{"formula": "Fe2MoB4", "sg": "No. 71", "case": "-1% biaxial strain in the (001) plane", "xc": "DFT-PBEsol", "average volume per atom [Å³ per atom]": 8, "experimental value": "unstrained Fe2MoB4 (Immm): volume 8.47 Å³/atom (diffraction)"}
{"formula": "ThSF2", "sg": "No. 59", "xc": "SCAN", "remark": "doubtful", "electron effective mass [m0]": 2.40}
{"formula": "FeSi2", "sg": "No. 64", "case": "+3% biaxial strain in the (100) plane", "xc": "hybrid DFT (HSE06)", "average volume per atom [Å³ per atom]": 13, "experimental value": "unstrained FeSi2 (Cmce): volume 12.54 Å³/atom (diffraction)"}
{"formula": "Ti2LuMg3N3O3", "sg": "No. 12", "xc": "r²SCAN+D3(BJ)", "heat of formation [eV/atom]": -2.3}
{"formula": "Ga4SbBi3", "sg": "No. 215", "xc": "DFT (LDA)", "D(E) averaged from about 0.2 eV below to about 0.2 eV above E_F [states/eV per atom]": 0.061}
{"formula": "Co4FeZr", "sg": "No. 216", "case": "-2.4% biaxial strain in the (001) plane", "xc": "CHGNet 0.3.0 (machine-learned potential)", "average volume per atom [Å³ per atom]": 13}
{"formula": "Al4Cu2MoNb", "sg": "No. 21", "xc": "DFT-PBEsol", "remark": "doubtful: it relaxed to a cell whose proportions differ from the given one's by over 8%", "calculated E_gap [eV]": 0.0}
{"formula": "C8H16N2O8S2", "sg": "No. 2", "case": "-1.5% uniaxial strain along [001], other dimensions held", "xc": "HSE06+D3", "mean nearest-neighbor separation [Å]": 1.141, "shortest S–neighbor distance in the first coordination shell [Å]": 1.337, "longest S–X distance (X = first-shell neighbor) [Å]": 1.337}
{"formula": "C3H7PO2", "sg": "No. 2", "case": "at 2 GPa", "xc": "rVV10", "average volume per atom [Å³ per atom]": 9}
{"formula": "PdMo", "sg": "No. 166", "xc": "DFT (r2SCAN)", "heat of formation [eV/atom]": 0.1}
{"formula": "BiLaRb2S4", "sg": "No. 10", "xc": "DFT-PBEsol", "electron effective mass [m0]": 0.40}
{"formula": "Cu4Ti", "sg": "No. 87", "case": "+3% biaxial strain in the (001) plane", "xc": "DFT-PBEsol", "D(E) averaged from about 0.2 eV below to about 0.2 eV above E_F [states/eV per atom]": 0.491, "elastic strain energy [meV atom⁻¹]": 5.510, "mean biaxial stress (tension positive) [GPa]": 2.234}